Simulation summary

## BiCrO3 (Pnma)
r²SCAN+U results
theoretical VBM–CBM gap: 2.4 eV
observed: BiCrO3 (monoclinic distorted perovskite, C2/c): band gap 1.4 eV (powder, soft X-ray emission and absorption)